Simulation summary

rhombohedral MgZn₂WO₆ (R3)
functional: r2SCAN+D3(BJ)-ATM
theoretical width of the largest electronic gap close to EF: 3.040 eV
theoretical HOMO-LUMO energy gap ΔEHL: 3.040 eV

orthorhombic KAu₂PSe₄ (I222)
functional: optB88-vdW
theoretical width of the largest electronic gap close to EF: 0.987 eV
theoretical HOMO-LUMO energy gap ΔEHL: 0.987 eV

orthorhombic Zn₂MnPN₄ (Fmm2), Si atom occupying a P lattice site, 1 in every 4 substituted
functional: DFT-HSE06
theoretical width of the largest electronic gap close to EF: 0.983 eV
theoretical HOMO-LUMO energy gap ΔEHL: 0.000 eV

monoclinic WAlO₄ (C2/m), Pb atom occupying an Al lattice site, 1 in every 6 substituted
functional: DFT-HSE06
theoretical width of the largest electronic gap close to EF: 1.551 eV
theoretical HOMO-LUMO energy gap ΔEHL: 1.551 eV
total spin magnetic moment of the cell: 1 μB

In2Ga2P3As (Amm2)
functional: LAK
theoretical width of the largest electronic gap close to EF: 1.476 eV
theoretical HOMO-LUMO energy gap ΔEHL: 1.476 eV

ThCoSb (F-43m), Ni substituting for Co, 1 in 8
functional: DFT-PBEsol
theoretical width of the largest electronic gap close to EF: 0.542 eV
theoretical HOMO-LUMO energy gap ΔEHL: 0.000 eV

orthorhombic RbPO₂H₂ (Pnma), Cs atom occupying a Rb lattice site, 12.5% Cs-doped
functional: DFT-HSE06
theoretical width of the largest electronic gap close to EF: 6.678 eV
theoretical HOMO-LUMO energy gap ΔEHL: 6.678 eV

orthorhombic InGaAl₂P₄ (Pmm2), Ru atom occupying a Ga lattice site, 1 in every 4 substituted
functional: DFT-HSE06
remark: doubtful
theoretical width of the largest electronic gap close to EF: 0.660 eV

orthorhombic Li₅NBr₂ (Immm)
functional: DFT (LDA)
theoretical width of the largest electronic gap close to EF: 2.115 eV
theoretical HOMO-LUMO energy gap ΔEHL: 2.115 eV

Cd3ZnS2Te2 (P3m1), neutral Cd vacancy (site 3 of 3), 32-atom cell
functional: AM05
theoretical width of the largest electronic gap close to EF: 0.571 eV
theoretical HOMO-LUMO energy gap ΔEHL: 0.000 eV

triclinic Rb₂Ba₃Cu₂Sb₂S₁₀ (P1̄)
functional: DFT-HSE06
theoretical width of the largest electronic gap close to EF: 2.471 eV
theoretical HOMO-LUMO energy gap ΔEHL: 2.471 eV

monoclinic SnGe₄O₉ (C2)
functional: SCAN+rVV10
theoretical width of the largest electronic gap close to EF: 3.661 eV
theoretical HOMO-LUMO energy gap ΔEHL: 3.661 eV

rhombohedral InGaZnO₄ (R3m), Lu atom occupying an In lattice site, 1 in every 4 substituted
functional: TASK
theoretical width of the largest electronic gap close to EF: 2.964 eV
theoretical HOMO-LUMO energy gap ΔEHL: 2.964 eV
experimental value: undoped InGaZnO4 (R-3m): band gap = 3.27 eV (powder, optical gap)

SnGeSi4 (I-4m2), Bi substituting for Sn, 1 in 5
functional: DFT (LDA)
theoretical width of the largest electronic gap close to EF: 0.218 eV
theoretical HOMO-LUMO energy gap ΔEHL: 0.000 eV

monoclinic Mg₃CdZn₄S₈ (Cm), neutral missing S atom (site 8 of 8), 32 atoms per supercell
functional: EV93
theoretical width of the largest electronic gap close to EF: 2.012 eV
theoretical HOMO-LUMO energy gap ΔEHL: 2.012 eV

monoclinic BiSAt (P2₁/m), I atom occupying an At lattice site, 1 in every 8 substituted
functional: HSE06+D3(BJ)
theoretical width of the largest electronic gap close to EF: 1.941 eV
theoretical HOMO-LUMO energy gap ΔEHL: 1.941 eV